Simulation summary

MACE-MPA-0 (machine-learned potential) predicts that CuCo3Te4 (space group P2/m) has a lowest zone-center optical phonon frequency (negative if imaginary) of 44.29 cm-1.

PBEsol gives InScN2 (space group P4/mmm) (+1.5% uniaxial deformation along [001], cell otherwise fixed) a lowest zone-center optical phonon frequency (negative if imaginary) of 148.5 cm-1.

PET-OMAD-S (machine-learned potential) gives NbTaC2 (space group P-6m2) (under 20 GPa pressure) a lowest zone-center optical phonon frequency (negative if imaginary) of 183.5 cm-1.

PBE gives half-Heusler FeTaSb a lowest zone-center optical phonon frequency (negative if imaginary) of 175.6 cm-1.

PET-OMAD-S (machine-learned potential) gives Pd2Hf (space group I4/mmm) (under biaxial strain of +2.4% in the (001) plane) a lowest zone-center optical phonon frequency (negative if imaginary) of 119.6 cm-1.

LDA predicts that Hg2SeTe (space group P-4m2) (at the lattice parameters of Cd2SeTe) has a lowest zone-center optical phonon frequency (negative if imaginary) of 13.05 cm-1.

PET-MAD-S 1.6 (machine-learned potential) predicts that W2VCN2 (space group P3m1) has a lowest zone-center optical phonon frequency (negative if imaginary) of 103.4 cm-1.

LDA predicts that Al3P2As (space group Imm2) (under biaxial strain of +1.6% in the (001) plane) has a lowest zone-center optical phonon frequency (negative if imaginary) of 110.5 cm-1 and a mean high-frequency relative permittivity of 8.761.

PET-MAD-S 1.6 (machine-learned potential) gives Pb3SiGe4 (space group P-43m) a lowest zone-center optical phonon frequency (negative if imaginary) of 35.41 cm-1.

PBEsol predicts that a sheet of MoSSe (-2% biaxial strain in its plane) has a lowest zone-center optical phonon frequency (negative if imaginary) of 136.6 cm-1.

SevenNet-l3i5 (machine-learned potential) gives Ni7PdGe7Si (space group Pm) a lowest zone-center optical phonon frequency (negative if imaginary) of 60.96 cm-1.

MACE-MPA-0 (machine-learned potential) gives GeTiCSn (space group Pmm2) (remark: doubtful: it relaxed to a cell whose proportions differ from the given one's by over 8%) a lowest zone-center optical phonon frequency (negative if imaginary) of 62.51 cm-1.

PET-OMAD-S (machine-learned potential) predicts that willemite-II silicon nitride (space group I-43d) (uniaxial strain ∥ [111]: +1%) has a lowest zone-center optical phonon frequency (negative if imaginary) of 264.1 cm-1.

PET-MAD-S 1.6 (machine-learned potential) predicts that LuYP4C4 (space group P4/m) has a lowest zone-center optical phonon frequency (negative if imaginary) of 69.92 cm-1.

PBE gives Hf2As2S (space group P-3m1) a lowest zone-center optical phonon frequency (negative if imaginary) of 33.60 cm-1.

SevenNet-l3i5 (machine-learned potential) gives B2 MoTa (under biaxial strain of +0.5% in the (111) plane) a lowest zone-center optical phonon frequency (negative if imaginary) of 154.4 cm-1.

PBE predicts that Mo3InTe3 (space group P63/m) (+1% uniaxial strain along [11-20]) has a lowest zone-center optical phonon frequency (negative if imaginary) of 27.18 cm-1.

SevenNet-l3i5 (machine-learned potential) gives MnCoPd3Fe3 (space group P-4m2) a lowest zone-center optical phonon frequency (negative if imaginary) of 50.96 cm-1.

PET-OMat-S (machine-learned potential) predicts that GaYN2 (space group R-3m) has a lowest zone-center optical phonon frequency (negative if imaginary) of 76.84 cm-1.

PBE predicts that SiO2 (silica) (space group C2) has a lowest zone-center optical phonon frequency (negative if imaginary) of 52.75 cm-1, a mean high-frequency relative permittivity of 2.041 and a zero-frequency electronic refractive index (directional average) of 1.429. In the lab, SiO2 (quartz) shows a refractive index of 1.544 (white light). In the lab, SiO2 (α-quartz, P3121) shows an electronic permittivity of 2.4.

PBE predicts that B3 aluminum arsenide (+3% shear, axes [001] and [110]) has a lowest zone-center optical phonon frequency (negative if imaginary) of 341.7 cm-1 and a mean high-frequency relative permittivity of 9.565. Experimentally, unstrained AlAs (F-43m) has an electronic permittivity of 8.16.

EAM (force field) gives hcp Ni (space group P63/mmc) (-1.5% biaxial strain in the (0001) plane) a lowest zone-center optical phonon frequency (negative if imaginary) of 141.5 cm-1.

r2SCAN gives SiGe (space group Amm2) (under biaxial strain of +2.4% in the (100) plane) a lowest zone-center optical phonon frequency (negative if imaginary) of 85.38 cm-1.

MACE-MPA-0 (machine-learned potential) predicts that CdSn2CuO4 (space group Imm2) (remark: doubtful: it relaxed to a cell whose proportions differ from the given one's by over 8%) has a lowest zone-center optical phonon frequency (negative if imaginary) of 60.24 cm-1.

revPBE+D3(BJ) predicts that matlockite-type calcium hydride bromide (under biaxial strain of +1% in the (001) plane) (remark: doubtful: it relaxed to a cell whose proportions differ from the given one's by over 8%) has a lowest zone-center optical phonon frequency (negative if imaginary) of 104.9 cm-1.

MACE-MPA-0 (machine-learned potential) predicts that AuLiSb (space group P4/nmm) has a lowest zone-center optical phonon frequency (negative if imaginary) of -39.25 cm-1.

SevenNet-l3i5 (machine-learned potential) gives NiCo2Mn3 (space group P4/mmm) a lowest zone-center optical phonon frequency (negative if imaginary) of 38.41 cm-1.

PET-OMat-S (machine-learned potential) predicts that Rb2GeSnIBr5 (space group Pmmm) has a lowest zone-center optical phonon frequency (negative if imaginary) of -119.9 cm-1.

PET-OMAD-S (machine-learned potential) predicts that a sheet of WMoS4 has a lowest zone-center optical phonon frequency (negative if imaginary) of 139.1 cm-1.

MACE-MPA-0 (machine-learned potential) predicts that Ga5P4Sb (space group I-4) has a lowest zone-center optical phonon frequency (negative if imaginary) of 88.30 cm-1.

PBE predicts that Ni3Cu3In2 (space group R-3m) has a lowest zone-center optical phonon frequency (negative if imaginary) of 44.96 cm-1.

PET-OMat-S (machine-learned potential) predicts that Au2InAlSb4 (space group P222) has a lowest zone-center optical phonon frequency (negative if imaginary) of -33.41 cm-1.